Q: What does r2SCAN+rVV10 give for CeNBr (#129) (remark: without LO-TO splitting)?
A: The highest phonon wavenumber at q = 0 (without LO–TO splitting) is 557 cm^-1.

Task: estimate the r2SCAN+rVV10 result for HfSeS2 (P21/m) (remark: without LO-TO splitting).
Answer: highest phonon wavenumber at q = 0 (without LO–TO splitting) 525 cm^-1

Task: estimate the r2SCAN+rVV10 result for Cs3LaCl6 (#225) (remark: without LO-TO splitting).
Answer: highest phonon wavenumber at q = 0 (without LO–TO splitting) 282 cm^-1

Task: estimate the HSE result for Y2O2(O2) (#12) (remark: without LO-TO splitting).
Answer: highest phonon wavenumber at q = 0 (without LO–TO splitting) 989 cm^-1

Q: What does HSE give for Na7Lu3Ti2O12 (#3) (remark: without LO-TO splitting)?
A: The highest phonon wavenumber at q = 0 (without LO–TO splitting) is 658 cm^-1.

Q: What does r²SCAN give for stannous sulfate (#62) (remark: without LO-TO splitting)?
A: The highest phonon wavenumber at q = 0 (without LO–TO splitting) is 1247 cm^-1.

Task: estimate the r2SCAN+rVV10 result for ZnThN2 (#166) (remark: without LO-TO splitting).
Answer: highest phonon wavenumber at q = 0 (without LO–TO splitting) 748 cm^-1

Q: What does r²SCAN give for AgMgCl3 (#63) (remark: without LO-TO splitting)?
A: The highest phonon wavenumber at q = 0 (without LO–TO splitting) is 314 cm^-1.

Task: estimate the r2SCAN+rVV10 result for ordered Na0.25Li0.75I (#29) (remark: without LO-TO splitting).
Answer: highest phonon wavenumber at q = 0 (without LO–TO splitting) 332 cm^-1

Q: What does r²SCAN give for K2Nb2Si3O12 (#198) (remark: without LO-TO splitting)?
A: The highest phonon wavenumber at q = 0 (without LO–TO splitting) is 1130 cm^-1.

Task: estimate the r²SCAN result for Rb2SrHfO4 (#7) (remark: without LO-TO splitting).
Answer: highest phonon wavenumber at q = 0 (without LO–TO splitting) 732 cm^-1

Task: estimate the r²SCAN result for sodium metavanadate (#160) (remark: without LO-TO splitting).
Answer: highest phonon wavenumber at q = 0 (without LO–TO splitting) 799 cm^-1

Q: What does r2SCAN+rVV10 give for Ca5P8 (#12) (remark: without LO-TO splitting)?
A: The highest phonon wavenumber at q = 0 (without LO–TO splitting) is 469 cm^-1.

Q: What does r²SCAN give for Sr2WO5 (#33) (remark: without LO-TO splitting)?
A: The highest phonon wavenumber at q = 0 (without LO–TO splitting) is 869 cm^-1.

Q: What does r²SCAN give for barium samarium tantalate (#12) (remark: without LO-TO splitting)?
A: The highest phonon wavenumber at q = 0 (without LO–TO splitting) is 806 cm^-1.

Task: estimate the r2SCAN+D4 result for TeO2 (P-421m) (remark: without LO-TO splitting).
Answer: highest phonon wavenumber at q = 0 (without LO–TO splitting) 789 cm^-1
In experiments on TeO2 (P41212), the highest zone-centre phonon is 786 cm⁻¹ (at 85 K, by Raman scattering, on a single crystal).